At the HSE06 level, potassium thallium indium bromide (K$_2$Tl$_3$InBr$_6$) (space group C2) (+1.5% (001) biaxial strain, out-of-plane dimension fixed) shows a theoretical bandgap energy of 3.32 eV.
At the LDA level, yttrium indium tantalum oxide (Y$_2$InTaO$_7$) (space group Ama2) shows a theoretical bandgap energy of 3.16 eV.
According to LDA, rubidium thallium iodide (Rb$_2$TlI$_3$) (space group Immm) (under biaxial strain of +1.5% in the (001) plane) has a theoretical bandgap energy of 3.06 eV.
According to LDA, Cd2SiO4 (space group I-42m) has a theoretical bandgap energy of 1.72 eV.
At the HSE06 level, La$_2$PdPt intermetallic (space group Amm2) shows a theoretical bandgap energy of 0.00 eV.
According to HISS, ordered Mg$_{0.25}$Hg$_{0.125}$Zn$_{0.625}$Se (space group P3m1) (in the Mg$_2$HgZn$_5$S$_8$ lattice) has a theoretical bandgap energy of 2.35 eV.
At the MS0 level, Ba3AsBr3 (space group Pm-3m) shows a theoretical bandgap energy of 1.34 eV.
At the SCAN+rVV10 level, TlNbOBr4 (space group C2) (+3.6% shear strain between [010] and [100]) shows a theoretical bandgap energy of 1.35 eV.
At the LAK level, SrPdAu$_4$ intermetallic (space group F$\bar{4}$3m) shows a theoretical bandgap energy of 0.00 eV.
According to r2SCANh, ordered Mg$_{0.25}$Cd$_{0.75}$O (space group P$\bar{4}$m2) has a theoretical bandgap energy of 1.33 eV.
At the HSE06 level, GeZr$_2$S$_3$Se$_3$ (space group P3m1) shows a theoretical bandgap energy of 0.59 eV.
At the BLYP level, Zn$_2$PN$_3$ (space group Cmc2$_1$) shows a theoretical bandgap energy of 3.11 eV. In the lab, it shows a band gap of 3.7 eV (powder, diffuse reflectance).
At the r2SCAN0 level, magnesium tin sulfide (MgSnS$_2$) (space group P6$_3$mc) shows a theoretical bandgap energy of 2.46 eV.
According to SCAN, gallium aluminum arsenide (GaAl$_2$As$_3$) (space group Imm2) (under 4 GPa) has a theoretical bandgap energy of 1.64 eV.
According to r²SCAN, InAl$_6$Sb$_3$As$_4$ (space group C2/m) (under 4 GPa) has a theoretical bandgap energy of 0.00 eV.
According to HSE06, Na$_2$Ga$_2$O$_2$SSe (space group Pm) (under biaxial strain of +1% in the (001) plane) has a theoretical bandgap energy of 3.53 eV.
At the HSEsol level, ordered Ga$_{0.75}$Al$_{0.25}$P (space group R3m) shows a theoretical bandgap energy of 2.14 eV.
At the r²SCAN level, Hf$_2$PtNi intermetallic (space group Amm2) shows a theoretical bandgap energy of 0.00 eV.
According to HSEsol, Al$_3$B$_2$P$_3$As$_2$ (space group R3m) (under biaxial strain of +0.75% in the (0001) plane) has a theoretical bandgap energy of 1.11 eV.
At the HISS level, Ti$_3$S$_2$Te$_4$ (space group P3m1) (under 4 GPa) shows a theoretical bandgap energy of 0.00 eV.
At the HSE06 level, Fr$_2$MoOBr$_5$ (space group I4mm) shows a theoretical bandgap energy of 2.51 eV.
At the GGA-PBEsol level, V3MoN4 (space group P-6m2) shows a theoretical bandgap energy of 0.00 eV.
According to LDA, PdCu$_2$Al intermetallic (space group P4/mmm) has a theoretical bandgap energy of 0.00 eV.
According to r2SCAN0, CsI$_2$Cl (space group R$\bar{3}$m) has a theoretical bandgap energy of 3.14 eV.